Computed values

When LiGe₂N₃ in Imm2 is calculated with HSE, the mean atomic volume is 10.9 Å^3/atom. When Rh₄Ge in Cmmm is calculated with r²SCAN, the mean atomic volume is 14.9 Å^3/atom. We ran r²SCAN+rVV10 on C₅H₉ON in P2₁/c and found that its mean atomic volume is 7.6 Å^3/atom. We ran r²SCAN on Fe7Al in P4/mmm and found that its mean atomic volume is 11.9 Å^3/atom. When zirconium triselenide in P2₁/m is calculated with rev-vdW-DF2, the mean atomic volume is 23.9 Å^3/atom. In the lab, it shows a volume of 23.89 Å³/atom (diffraction). When Bi₅Ga₂O₁₂ in C2/m is calculated with r²SCAN+rVV10, the mean atomic volume is 13.3 Å^3/atom. When Y₃MnCo₈ in R-3m is calculated with r²SCAN, the mean atomic volume is 14.9 Å^3/atom. When Bi₇HgGe₈Te₂₀ in P3m1 (nonmagnetic calculation) is calculated with r²SCAN+D4, the mean atomic volume is 31.3 Å^3/atom.